Calculated properties

When GeLaMn2N (space group Cmcm, No. 63) is calculated with r²SCAN, the net spin moment is 0.00 Bohr magnetons per atom.
When As4CdGa4S (space group R3m, No. 160) is calculated with HSE06+D3, the net spin moment is 0.00 Bohr magnetons per atom.
We ran r²SCAN on Ti2MoCd (space group P4/mmm) and found that its net spin moment is 0.00 Bohr magnetons per atom.
We ran r²SCAN on rock-salt SY and found that its net spin moment is 0.00 Bohr magnetons per atom.
We ran r2SCAN0 on Mg2Si (space group Fm-3m) and found that its net spin moment is 0.00 Bohr magnetons per atom.
When C3Mo2V2 (space group C2/m, No. 12) is calculated with r²SCAN, the net spin moment is 0.00 Bohr magnetons per atom.
When Co2FeSc (space group R-3m, No. 166) is calculated with revTPSS, the net spin moment is 1.12 Bohr magnetons per atom.
When BaF6Mn (space group R-3m, No. 166) is calculated with r2SCAN+U (remark: the magnetic order is undecided), the net spin moment is 0.38 Bohr magnetons per atom.
When Br5CoCs3 (space group Pnma, No. 62) is calculated with r2SCAN+U+rVV10, the net spin moment is 0.00 Bohr magnetons per atom.
When NaAgGa2O4 (space group P-3m1) is calculated with r²SCAN, the net spin moment is 0.00 Bohr magnetons per atom.
When orthorhombic YFeO3 (space group Pnma) is calculated with r2SCAN+U, the net spin moment is 0.00 Bohr magnetons per atom.
We ran r²SCAN on Ba2FeO6U (space group Fm-3m, No. 225) and found that its net spin moment is 0.60 Bohr magnetons per atom.
When AlSbSe3 (space group Cmc21, No. 36) is calculated with HSE06+D3, the net spin moment is 0.00 Bohr magnetons per atom.
When pyrochlore Hf2O7Y2 (space group Fd-3m, No. 227) is calculated with r²SCAN, the net spin moment is 0.00 Bohr magnetons per atom.
We ran r²SCAN on Zr3ON (space group R-3) and found that its net spin moment is 0.00 Bohr magnetons per atom.
When hexagonal Ge2Sb2Te5 is calculated with r2SCAN+rVV10, the net spin moment is 0.00 Bohr magnetons per atom.
We ran r²SCAN on Mn2O8Sn3 (space group C2/m, No. 12) and found that its net spin moment is 0.00 Bohr magnetons per atom.
We ran r2SCAN+U on swedenborgite BaCaFe4O7 (space group Pna21, No. 33) and found that its net spin moment is 0.00 Bohr magnetons per atom.
When B2BaSe6 (space group Cmce, No. 64) is calculated with HSE06+D3, the net spin moment is 0.00 Bohr magnetons per atom.
We ran r²SCAN on CaMg2P2 (space group P-3m1, No. 164) and found that its net spin moment is 0.00 Bohr magnetons per atom.
When B2FeW2 (space group Immm, No. 71) is calculated with r²SCAN (remark: the magnetic order is undecided), the net spin moment is 0.00 Bohr magnetons per atom.
When hexagonal BH4Li (space group P63mc, No. 186) is calculated with r²SCAN, the net spin moment is 0.00 Bohr magnetons per atom.
We ran r²SCAN on Cu2BeSnS4 (space group I-42m) and found that its net spin moment is 0.00 Bohr magnetons per atom.
We ran r²SCAN on Sc6TeO12 (space group R-3) and found that its net spin moment is 0.00 Bohr magnetons per atom.
We ran r²SCAN on Ti3CO (space group C2/c) and found that its net spin moment is 0.00 Bohr magnetons per atom.
We ran r2SCAN+rVV10 on Br2ORb4 (space group I4/mmm, No. 139) and found that its net spin moment is 0.00 Bohr magnetons per atom.
When AcAgBi2 (space group P4/nmm) is calculated with r2SCAN+rVV10, the net spin moment is 0.00 Bohr magnetons per atom.
When Co8Sn4Y3 (space group P63mc, No. 186) is calculated with r²SCAN (remark: the magnetic order is undecided), the net spin moment is 0.00 Bohr magnetons per atom. In experiments on it, the saturation moment per atom is 0.1693 μB (polycrystal, 2 K, isothermal magnetisation).
When Co3Sn2S2 (space group R-3m) is calculated with r²SCAN (remark: the magnetic order is undecided), the net spin moment is 0.14 Bohr magnetons per atom. Measurements on it find a saturation moment per atom of 0.1243 μB (powder, magnetisation).
We ran r²SCAN on NScTi2 (space group Cmmm, No. 65) and found that its net spin moment is 0.00 Bohr magnetons per atom.
We ran HSE06 on Ni4TiGeO8 (space group F-43m) and found that its net spin moment is 0.00 Bohr magnetons per atom.
We ran r²SCAN on AcSb (space group Fm-3m, No. 225) and found that its net spin moment is 0.00 Bohr magnetons per atom.